Calculated properties

Cs1 H1 I1 Na1 (P4mm, No. 99) was studied in revPBE, where its atomic volume equals 41.0 Å³ per atom. Pt (biaxial ε∥ = -0.5%, (001) plane) was studied in PBE, where its atomic volume equals 15.6 Å³ per atom. When unstrained Pt (Fm-3m) is measured, the volume is 15.09 Å³/atom (diffraction).